Simulation summary

Task: estimate the DFT (r2SCAN) result for gupeiite (Fe3Si).
Answer: shear modulus 50 GPa and Young's modulus 137 GPa
In the lab, it shows a shear modulus of 88 GPa (experimental value quoted from Rausch and Kayser) and a Young's modulus of 203.07 GPa.

Q: What does DFT (r2SCAN) give for Ni5SrP2 in Immm?
A: The shear modulus is 62 GPa and the Young's modulus is 160 GPa.

Q: What does r2SCAN+rVV10 give for AlIn2N3 in Cmc2_1?
A: The shear modulus is 77 GPa and the Young's modulus is 199 GPa.

Task: estimate the DFT (r2SCAN) result for Th2Si in I4/mcm.
Answer: shear modulus 45 GPa and Young's modulus 113 GPa

Q: What does r2SCAN+rVV10 give for GaLa3Se2 in Immm?
A: The shear modulus is 35 GPa and the Young's modulus is 90 GPa.

Task: estimate the r2SCAN+rVV10 result for NaCl-type BiY.
Answer: shear modulus 37 GPa and Young's modulus 92 GPa

Task: estimate the r2SCAN+rVV10 result for chalcopyrite MgGeAs2.
Answer: shear modulus 29 GPa and Young's modulus 75 GPa

Q: What does DFT (r2SCAN) give for PrRh2Ge2 in I4/mmm?
A: The shear modulus is 72 GPa and the Young's modulus is 182 GPa.